formula, space group, system, theory, remark, result, experiment
HfWN (112̄0), P3m1, 6.2 Å film, r2SCAN+D3(BJ), -, surface energy γ 2.85 J m-2, -
ScTiSnN (101̄0), P6₃mc, 13.7 Å film, LDA, -, calculated energy band gap 0.00 eV, -
Zr3Ti3CoSe2, P31m, "neutral Co-on-Zr antisite, 27-atom cell", r²SCAN, -, density of states within about 0.4 eV of the Fermi energy 0.788 states/eV per atom, -
MgHgZnTe₃ (010), Cm, 6.7 Å film, BEEF-vdW, doubtful: it includes the strain energy of another functional's geometry, surface energy γ 0.27 J m-2, -
K₂Li₂HfSe₄ (010), C2/m, 6.0 Å film, r²SCAN, -, surface energy γ 0.57 J m-2, -
β-TiCu₄ (100), -, 6.7 Å film, HISS, -, density of states within about 0.4 eV of the Fermi energy 0.362 states/eV per atom, -
Ca₂BiS (112̄0), R3̄m, 6.0 Å film, r²SCAN, -, E_vac − EF 2.23 eV, -
Sc₃RhAl₃Si₂ (101̄0), P6̄2m, 22.8 Å film, vdW-DF-cx, doubtful: it includes the strain energy of another functional's geometry, surface energy γ 1.81 J m-2, -
ScZrRuFe (110), F4̄3m, 4.5 Å film, HSE03, doubtful: it includes the strain energy of another functional's geometry, surface energy γ 1.57 J m-2, -
SrTcO3, -, "(110) film, about 10 Å thick (on the ordered crystal's own axes), with Se for the outermost O", WC, -, ionization energy 4.10 eV, -
Ni₃Cu₂Al₃, P1̄, -, r2SCAN-L, -, density of states within about 0.4 eV of the Fermi energy 0.443 states/eV per atom, -
ordered Mg₀.₇₅Zn₀.₂₅Cu₂, Cm, "Pt replacing Cu (site 3 of 4), 1 in 24", r²SCAN, -, density of states within about 0.4 eV of the Fermi energy 0.354 states/eV per atom, -
YWN3, Pmc21, "(010) surface, 17.7 Å film", HSE, -, mean nearest-neighbour distance 1.935 angstrom; slab thickness between the outermost nuclei 16.29 angstrom; shortest interatomic contact 1.790 angstrom, -
Nb₃B₄, Immm, -, PET-MAD-S 1.6 (machine-learned potential), -, volume per atom 10.5 Å^3/atom, volume = 10.97 Å³/atom (diffraction)
LuAlSi, Cmcm, "neutral Al vacancy, 36-atom cell", r²SCAN, -, density of states within about 0.4 eV of the Fermi energy 0.309 states/eV per atom, -
FeNb₂O₆ (iron(II) niobate), C2/m, -, PBEsol+DMFT, -, maximum PM-phase persistent d-shell moment 3.864 μ_B; largest equal-time local magnetic moment of any d shell 3.885 μ_B, -
Ba2N, R-3m, "(10-11) surface, 10.1 Å film", r²SCAN, -, surface energy γ 0.29 J m-2, -
SrPbZr₃O₈, Cm, -, HSE, -, θD from the mean sound velocity 366.3 K, -
MgZr₃N₄, I4/mmm, "As replacing N (next to 2 Mg and 4 Zr), 1 in 20", LDA, -, density of states within about 0.4 eV of the Fermi energy 0.223 states/eV per atom, -
AgSn4Se5, I4/m, "(100) surface, 9.2 Å film", LDA, doubtful: it includes the strain energy of another functional's geometry, surface energy γ 0.47 J m-2, -
Pd₅Ni₂ (100), I4/mmm, 5.4 Å film, GGA-PBEsol, -, surface energy γ 2.10 J m-2, -
IrPdSi, F4̄3m, "neutral Pd monovacancy, 48-atom cell, from the pure elements", r²SCAN, -, defect formation enthalpy ΔHf 2.07 eV, -
Hf₄FePt (101), P4/mcc, 8.3 Å film, BLYP, doubtful: it includes the strain energy of another functional's geometry, surface energy γ 1.33 J m-2, -
LaYTaNbO₈, C2, -, evGW0@r2SCAN, -, calculated energy band gap 5.87 eV, -